Ag2RhSiSe5 (P-1) | r2SCAN+rVV10 | formation energy: -0.36 eV/atom
Ni2Fe10O15(SeO3)2 (P321) | r2SCAN+U+rVV10 | largest atomic moment: 3.88 μB | magnetisation: 0.00 T | lead of parallel spins over the best other order: -221 meV per magnetic atom
Sr3O2 (P4/nmm) | r2SCAN meta-GGA | volume: 23.4 Å³/atom
gamma-GeSi2N4 | r2SCAN meta-GGA | bulk modulus: 293 GPa
LuCr2Mo5O12 (P1) | r2SCAN+U | formation energy: -2.25 eV/atom
niobium dioxide (P-4) | DFT (PBEsol) | volume: 15.1 Å³/atom; vs lab value: NbO2 (I41/a): volume = 11.72 Å³/atom (diffraction)
ordered Hg0.5Cd0.5Te (R-3m) | r2SCAN+rVV10 | net magnetic moment: 0.00 μB/atom
GaAl2V3O12 (C2) | r2SCAN meta-GGA | mean linear thermal expansion at 300 K in the full quasi-harmonic approximation by r2SCAN: 13.7 10⁻⁶/K | share of the positive part of the expansion at 300 K that modes with a negative Grüneisen parameter cancel, by r2SCAN: 13 %
Rh2ZrS5 (P-1) | r2SCAN+rVV10 | volume: 19.1 Å³/atom
La2CuIn3 (P6/mmm) | r2SCAN meta-GGA | formation energy: -0.55 eV/atom
TiNi2As2 (P-3m1) | r2SCAN+rVV10 | formation energy: -0.55 eV/atom
LiAgFeNbO5 (Cmc21) | r2SCAN meta-GGA | density: 5.22 g/cm³ | energy above competing phases: 58 meV/atom | cohesive energy: 5.30 eV/atom
AuInHfF6 (Fmmm) | r2SCAN meta-GGA | volume: 15.4 Å³/atom
Cr2MnGe (P4/nmm) | r2SCAN meta-GGA | density: 6.76 g/cm³ | energy above competing phases: 29 meV/atom | cohesive energy: 3.57 eV/atom | states at Fermi level: 0.36 per eV per atom
alpha-copper(II) pyrophosphate (C2/c) | r2SCAN+rVV10 | density: 4.15 g/cm³ | energy above competing phases: -20 meV/atom | cohesive energy: 5.06 eV/atom; vs lab value: density = 4.15 g/cm³
Lu6CdSnO12 (R3) | r2SCAN meta-GGA | net magnetic moment: 0.00 μB/atom